{"compound": "ordered WTaGe1.5Si2.5", "space_group": "#6", "method": "PBEsol", "mean density of states in a window of roughly ±0.4 eV centred on E_F [states/eV per atom]": 0.251}
{"compound": "BiSbSeTe2", "space_group": "#160", "system": "-2.4% uniaxial strain along [0001]", "method": "PBE+D3(BJ)", "E(ε) − E(0) [meV atom⁻¹]": 2.248, "uniaxial normal stress (compression negative) [GPa]": -0.902}
{"compound": "MoCoB", "space_group": "#62", "system": "+0.5% biaxial strain in the (010) plane", "method": "PET-MAD-S 1.6 (machine-learned potential)", "mean atomic volume [Å³/atom]": 10.1, "experimental value": "unstrained MoCoB (Pnma): volume = 10.39 Å³/atom (diffraction)"}
{"compound": "SnSi11", "space_group": "#146", "method": "LDA", "arithmetic mean of the Voigt and Reuss shear moduli [GPa]": 57.36, "Young's modulus (Voigt–Reuss–Hill average) [GPa]": 141.9, "c11 [GPa]": 176.3, "c12 [GPa]": 52.32, "c13 [GPa]": 37.30}
{"compound": "wurtzite AlP", "space_group": "P63mc", "system": "at 1.5 GPa", "method": "r2SCAN+D3(BJ)", "calculated band gap E_g [eV]": 2.28, "experimental value": "AlP (sphalerite, F-43m) at ambient pressure: band gap = 2.5 eV (298 K)"}
{"compound": "NiCuIn2", "space_group": "C2/m", "method": "PBEsol", "mean density of states in a window of roughly ±0.4 eV centred on E_F [states/eV per atom]": 0.371}
{"compound": "Ag4OS", "space_group": "#215", "method": "PBEsol+D3(BJ)", "calculated direct band gap [eV]": 0.902}
{"compound": "Cs2CaH2Cl2", "space_group": "P4/mmm", "method": "PBE+D3(BJ)", "mean atomic volume [Å³/atom]": 30.3}
{"compound": "TlBr (thallium bromide)", "space_group": "#216", "method": "PBEsol", "conduction-band effective mass [m_e]": 0.67, "experimental value": "TlBr (cubic, Pm-3m): electron mass = 0.5 m_e (polaron)"}
{"compound": "Ni4AgCoSn2", "space_group": "#160", "method": "PET-OMat-S (machine-learned potential)", "mean atomic volume [Å³/atom]": 14.0}
{"compound": "LuScTa2O8", "space_group": "#3", "method": "WC", "calculated band gap E_g [eV]": 4.04}
{"compound": "HfZr2SiO8", "space_group": "#38", "method": "PBE", "remark": "doubtful", "hole conductivity effective mass (directional harmonic mean) [m_e]": 2.422}